Computed values

YSGG garnet
functional: an estimate of Ce³⁺'s light (r2SCAN+U ΔSCF and a learned potential's force constants)
estimated Stokes shift of Ce³⁺: 0.32 eV
estimated width of each of Ce³⁺'s two emission bands at 300 K: 243 meV

rhombohedral Mg3Rh3Sn in #166
functional: r2SCAN meta-GGA
formation energy: -0.58 eV/atom

SrInAlTe4 in P4/nbm
functional: r2SCAN meta-GGA
energy of the cheapest swap of two unlike atoms: 0.16 eV

monoclinic Na6Ni3MnSb2O12 in #3, (131) face
functional: r2SCAN+U
surface energy: 0.90 J/m2

orthorhombic Li3VO4 (lithium orthovanadate) in #31
functional: r2SCAN+rVV10
volume: 10.3 Å³/atom
lab value: volume = 10.65 Å³/atom (diffraction)

thortveitite-type yttrium disilicate, (110) face
functional: the study of adsorption in HSE06 (starting from r2SCAN's structures)
adsorption energy of OH by HSE06: 1.86 eV

monoclinic LuFe10Si2 in #12
functional: r2SCAN meta-GGA
density: 7.95 g/cm³
energy above competing phases: 26 meV/atom
cohesive energy: 4.83 eV/atom
states at Fermi level: 0.68 per eV per atom

orthorhombic SbBr3 (antimony tribromide) in #62, (110) face
functional: r2SCAN+rVV10
surface energy: 0.17 J/m2

pyrite-type SnO2 in Pa-3, (201) surface
functional: r2SCAN meta-GGA
surface energy: 1.49 J/m2

tetragonal Mg2Rh4GaGe in #123
functional: r2SCAN meta-GGA
volume: 13.8 Å³/atom

cubic GdNi7O12 in #204, (100) face
functional: r2SCAN meta-GGA
surface energy: 1.60 J/m2

monoclinic NaMoO3 in #14
functional: r2SCAN+U
bulk modulus: 133 GPa